Computed values

crystal & symmetry & system & method & remark & result & experiment \\
\hline
the reaction RuCl4* → RuCl3* + Cl* on Al-terminated RuAl(100) & - & - & harmonic transition-state theory on rev-vdW-DF2 & this method missed its lab check on barriers; a bond is so stretched that an adsorbate may be little more than its pieces & log10 of the backward rate constant in s⁻¹ (300 °C, per site at unit coverages) 5.1 & - \\
amorphous form of In$_2$O$_3$ & - & In atom (bonded to 5 O and 1 H; to 4 O without the defect; 2.04 Å from the defect) at interstitial H (charge -1; as H on metal; nearest metals In at 1.9 Å, In at 2.0 Å, In at 2.9 Å, In at 3.1 Å and In at 3.1 Å) & r²SCAN & not checked against measurements; a learned potential made the glass; usually not the lowest form at this charge; without the cell's charged background, about 0.2 eV higher per unit of positive charge; with the core hole its sign may differ & initial-state In 1s binding-energy shift (relative to its element's mean in the defect-free film) 0.22 eV; initial-state In 1s binding-energy shift (relative to the same atom without the defect) -0.14 eV & - \\
InPd$_3$ & Pm$\bar{3}$m & r2SCAN lattice parameters and atomic positions & HSE & - & product ρλ of resistivity and mean free path (constant mean free path) 11.3 ×10⁻¹⁶ Ω m² & - \\
polar orthorhombic (Pca21) ZrO2 with Gd on 6.25% of the cation sites and compensating vacancies on 1.56% of the O sites & - & (111) film at +1% biaxial strain, one quasi-random Zr30Gd2O63 cell, lowest unconstrained path found for polarization reversal in 32 formula units & r²SCAN+rVV10 & 4f levels left out & volume per cation site (at the transition state) 34.67 Å³; calculated band gap (at the transition state) 4.28 eV & - \\
bare TiN(100) & - & tricarbonyl(trimethylenemethane)ruthenium adsorbed on a full inhibitor layer of ethanethiol (bound by EtSH → C2H5S* + ½ H2; 5.0 per nm²), less one molecule per cell,, 1.78 nm² cell & transition-state theory on r²SCAN+rVV10 & not checked against measurements; with estimated vibrations & Arrhenius activation energy of molecular desorption (250 °C) 1.07 eV; log10 of the prefactor of molecular desorption in s⁻¹ (250 °C) 19.3; log10 of the rate constant of molecular desorption in s⁻¹ (150 °C) 6.6; log10 of the rate constant of molecular desorption in s⁻¹ (250 °C) 9.0; log10 of the rate constant of molecular desorption in s⁻¹ (350 °C) 10.7 & - \\
bare Ir(111) & - & C atom (in CH3; bonded to 3 H, and to Ir of the surface) of reacted ZnMe2 (split into CH3Zn (on Ir) and CH3 (on Ir)), coverage 0.98 per nm² & r²SCAN ΔSCF on r²SCAN+rVV10 geometries & its lab check passed, but had no case like this; other products may be lower & core-level C 1s binding energy (from the Fermi level, calibrated to one measured line) 282.57 eV & - \\
IrZr$_2$ & I4/mcm & - & r²SCAN & the lattice has imaginary phonons at 295 K in one or more functionals & lattice constant a 6.506 Å; lattice constant c 5.772 Å & a = 6.51 Å (polycrystal, powder X-ray diffraction) \\
Ge-Si bond breaking by F⁻(aq) in SiGe modeled as a Ge(SiH$_3$)(OH)$_2$-SiH$_3$ cluster & - & 1 further explicit water, etchant at 1 mol/L, associative path & LC-ωPBE-D3(BJ)/SMD//B3LYP-D4 & this method missed its lab check; with so few waters the separated reactants lie too high, so the etchant seems too reactive; ωB97M-V's barriers for Ge and SiGe are far above those from measured etch rates & Gibbs energy barrier at 25 °C (largest rise from the reactants or any minimum reached first) 102.7 kJ/mol; log10 of the Eyring rate per bond in s⁻¹ (25 °C, 1 mol/L of etchant) -5.2 & - \\